Calculated properties

| formula | symmetry | case | theory | remark | result | experiment |
|---|---|---|---|---|---|---|
| double perovskite LiBa2ReO6 | - | - | MACE-MPA-0 (machine-learned potential) | - | atomic volume 14 Å³/atom | - |
| In4LiF5 (indium lithium fluoride) | R-3m | constrained to the Na4LiF5 lattice | WC | - | density of electronic states g(E) within roughly 0.2 eV on either side of the Fermi level 0.080 states/eV per atom | - |
| GeSe | - | free-standing 2D crystal | DFT (r2SCAN) | - | EA 3.3 eV | - |
| Ca2TiMnO6 (calcium titanium manganese oxide) | P4/mmm | constrained to the Sr2TiMnO6 lattice | DFT (LDA) | - | maximum atom-resolved spin moment 2.527 μB | - |
| ScY2AlO6 | R3 | - | DFT (PBEsol) | - | density 4.796 g/cc; mean nearest-neighbour distance 2.013 angstrom; lattice parameter a 5.379 angstrom; cell length c 14.33 angstrom; Y-site bond length averaged over the 6 nearest neighbours 2.271 angstrom | - |
| Ba2ZrTiO6 (barium zirconium titanium oxide) | Amm2 | - | PBE+U | doubtful | direction-averaged hole mass mh (harmonic mean) 1.198 m₀ | - |
| TiWO5 | Amm2 | +1.2% biaxial strain in the (001) plane | DFT (r2SCAN) | doubtful | density of electronic states g(E) within roughly 0.2 eV on either side of the Fermi level 0.053 states/eV per atom | - |
| KMgScN2 (potassium magnesium scandium nitride) | P-4m2 | +2.4% uniaxial deformation along [001] | PET-OMAD-S+D3(BJ) (machine-learned potential) | without LO-TO splitting | highest Γ-point phonon frequency 525 cm⁻¹ | - |
| rutile HfO2 | P42/mnm | +0.8% biaxial strain in the (001) plane | rSCAN | - | atomic volume 12 Å³/atom | unstrained HfO2 (P21/c): volume 11.53 Å³/atom (diffraction) |
| BaCaVO4 | I4mm | - | DFT (PBEsol) | - | atomic volume 13 Å³/atom | - |
| AgAu2In | F-43m | - | DFT (PBE) | - | density of electronic states g(E) within roughly 0.2 eV on either side of the Fermi level 0.266 states/eV per atom; mean carrier speed at the Fermi energy 13.39 10⁵ m/s | - |
| Mo3ReS5Se3 | Pm | -0.75% equibiaxial strain in (001) | PBE+D3(BJ) | doubtful: the cell may not be fully relaxed | cell length c 12.37 angstrom; mean nearest-neighbour distance 2.427 angstrom; shortest Se nearest-neighbour distance 2.509 angstrom; longest center-to-vertex distance in the Se coordination polyhedron 2.547 angstrom; lattice strain Δd/d0 of the (001) planes 0.245 % | - |